Computed values

formula; symmetry; system; functional; volume [Å³/atom]; experiment
NaO3Br; P2_13; -; SevenNet-l3i5 (machine-learned potential); 16; volume 15.09 Å³/atom (diffraction)
hexagonal RbMgF3; -; -; GGA-PBEsol; 14; -
AgScSe2; I4_1/amd; -; PET-MAD-S 1.6 (machine-learned potential); 22; -
Au3Cu3In2; Amm2; -; GGA-PBE; 17; -
Ni; I4/mmm; -; LDA; 10; Ni (Fm-3m): volume 10.94 Å³/atom (293 K, diffraction)
La2CdTiO6; Fm-3m; -; CHGNet 0.3.0 (machine-learned potential); 14; -
CuZr; Pm-3m; +1.6% uniaxial strain along [110]; GGA-PBEsol; 17; -
MgZrTa2O8; Cm; +1% biaxial strain in the (001) plane; PET-OMAD-S+D3(BJ) (machine-learned potential); 12; -
MnRhNiSi; F-43m; -; RPBE; 13; -
Ni2SSe; P4mm; -; PBE+D3(BJ); 16; -
SiGe3; P-4m2; +3.6% biaxial strain in the (001) plane; GFN1-xTB (tight binding); 25; -
MoAg; Cmmm; +1.6% biaxial strain in the (001) plane; TPSS; 16; -
BaSrTi2O6; P4mm; -1.6% biaxial strain in the (001) plane; r²SCAN; 12; -
TiTaNbN3; Imm2; -; PET-OMat-S (machine-learned potential); 11; -
WNb; Pm-3m; -; GGA-PBEsol; 16; -
PbTiO2S; P4/mmm; at 7.5 GPa; GGA-PBE; 15; -
TiHf2TaO8; P2; -; MACE-MPA-0 (machine-learned potential); 13; -
SiSe2; Pa-3; -; r2SCAN+D3(BJ); 19; SiSe2 (Ibam): volume 28.28 Å³/atom (diffraction)
Li5Cr2Ni5O12; C2; -; PBE+U; 9; -
Mn2Fe2N; Cmmm; -; GGA-PBE; 11; -
fcc Au; -; -; r²SCAN; 18; volume 16.88 Å³/atom (293 K, diffraction)
Cd3ZnTe4; P-43m; -; Stillinger-Weber (force field); 33; -
α-cristobalite SiO2; -; -; GGA-PBEsol; 13; volume 14.27 Å³/atom (296 K, diffraction)
ferberite (FeWO4); -; spins alternating (001) planes; GGA-PBEsol; 11; FeWO4 (P2/c): volume 11.66 Å³/atom (diffraction)
Sn2BiSb3Te8; Cm; -1.5% biaxial strain in the (100) plane; rev-vdW-DF2; 33; -
dolomite-type SrB2SnO6; -; +3% biaxial strain in the (0001) plane; PET-MAD-S 1.6 (machine-learned potential); 12; unstrained SrB2SnO6 (R-3): volume 11.82 Å³/atom (diffraction)
Ba2SnTiO6; Fm-3m; -; SevenNet-l3i5 (machine-learned potential); 14; -
CaTi4O8; R-3m; -; SevenNet-0 (machine-learned potential); 13; -
Ag4SnIn; R3; at 8 GPa; PET-MAD-S 1.6 (machine-learned potential); 18; -
ReFe2Si; Fm-3m; -; SevenNet-0 (machine-learned potential); 12; -
Ca3LaGe8; P-4m2; -0.5% biaxial strain in the (100) plane; PET-OMAD-S (machine-learned potential); 23; -
cubic Laves phase LuAl2; Fd-3m; -; WC; 19; -